DFT results

Fe3Al (space group Fm-3m), (110) surface, 8.0 Å film / LDA / net magnetization: 1.57 μB/atom
Fe3Si(110) surface (space group No. 225), 5.9 Å thick / PBEsol / net magnetization: 1.50 μB/atom
B2 AlFe / LDA / net magnetization: 0.30 μB/atom
Ni, (001)-oriented slab, thickness t ≈ 9 Å / PBEsol / net magnetization: 0.67 μB/atom
CoI2 (space group P-3m1), sheet, 2 layers / LDA / net magnetization: 0.45 μB/atom
HfMoWTiO8 (space group Pm) / SCAN / net magnetization: 0.25 μB/atom
MnZnF2Cl2(100) surface (space group No. 65), 10.2 Å thick / PBEsol / net magnetization: 0.83 μB/atom
ReRh, (110)-oriented slab, ~10 Å thick ({100} of the parent cubic lattice), outermost Rh replaced by Co / PBE / net magnetization: 0.17 μB/atom
Cu2MnSn(001) surface (space group No. 63), 4.3 Å thick / r2SCAN / net magnetization: 1.08 μB/atom
B2 VFe(110) surface, 8.0 Å thick / r2SCAN (remark: doubtful) / net magnetization: 0.14 μB/atom
fluorite-type FeSi2(111) surface, 15.6 Å thick / PBE / net magnetization: 0.00 μB/atom
Ni2O3 (space group R-3c) / AM05 / net magnetization: 0.00 μB/atom
RhCo (space group P-6m2) / PBE / net magnetization: 1.25 μB/atom
Fe2CoNi(110) surface (space group No. 123), 6.1 Å thick / r2SCAN / net magnetization: 2.16 μB/atom
HfVSe4 (space group No. 12) / PBEsol / net magnetization: 0.19 μB/atom
L10 PdNi (space group P4/mmm), (110) surface, 11.3 Å film / r²SCAN+rVV10 / net magnetization: 0.60 μB/atom
ScFeCl6 (space group No. 146) / LDA / net magnetization: 0.62 μB/atom
Zr, (111)-oriented slab, t ≈ 10 Å, outermost Zr atoms replaced with Ti / RPBE / net magnetization: 0.59 μB/atom
RuCoNiAl(110) surface (space group No. 216), 8.1 Å thick / PBEsol (remark: doubtful) / net magnetization: 0.61 μB/atom
NiFe (space group No. 187) / PBE / net magnetization: 1.57 μB/atom [experimental value: Fe0.5Ni0.5 (alloy, Fm-3m): saturation moment per atom 1.65 μB (magnetisation)]
CoPt2Ni (space group Pmmm), (110) surface, 6.5 Å film / r2SCAN / net magnetization: 0.98 μB/atom
bcc Fe (space group Im-3m), (001) surface, 5.6 Å film / optB88-vdW / net magnetization: 2.61 μB/atom
TiCrN2(110) surface (space group No. 123), 8.3 Å thick / r2SCAN / net magnetization: 0.71 μB/atom
CoAg (space group P-6m2), (11-20) surface, 8.0 Å film / LDA / net magnetization: 0.82 μB/atom